Calculated properties

rigid-ion Morse (force field) gives ilmenite-type MgO3Si ([0001] axis strained uniaxially by -2%) (remark: without LO-TO splitting) a top optical phonon of 936 cm-1. Experimentally, unstrained MgO3Si (R-3) has a highest zone-centre phonon of 802 cm⁻¹ (powder, 293 K, Raman spectroscopy).
r2SCAN meta-GGA predicts that CaFe2O4-type CaCo2O4 ([100] axis strained uniaxially by -0.5%) has a longest distance from Ca to its first shell of neighbours of 2.410 Å and a mean transverse strain of 0.111 %.
r2SCAN meta-GGA predicts that PRu2 in Fm-3m has a density of states within about 0.2 eV of the Fermi level of 1.216 states/eV per atom and a mean Fermi velocity of 4.968 10⁵ m/s.
DFT (PBE) predicts that B1 NSc (remark: without LO-TO splitting) has a top optical phonon of 286 cm-1. When NSc (Fm-3m) is measured, the highest zone-centre phonon is 340.7 cm⁻¹ (film, spectroscopic ellipsometry).